DFT results

r²SCANh gives c-BN an atomic volume of 5.8 Å^3/atom. In the lab, BN (F-43m) shows a volume of 5.91 Å³/atom (diffraction).
revPBE+D3 predicts that A15 V3Sn has a total magnetic moment per atom of 0.00 Bohr magnetons per atom.
vdW-DF-cx predicts that L12 FeNi3 (Pm-3m) has a m_spin(Fe) of 2.86 Bohr magnetons and a m_spin(Ni) of 0.67 Bohr magnetons. Experiment gives it an ordered moment of 3.1 μB (single crystal, for Fe, 300 K, atomically ordered, neutron scattering) and an ordered moment of 0.62 μB (Cu3Au type, for Ni, ordered state).
r²SCAN+rVV10 gives CrC6O6 (Pnma) a theoretical minimum direct band gap of 3.78 eV.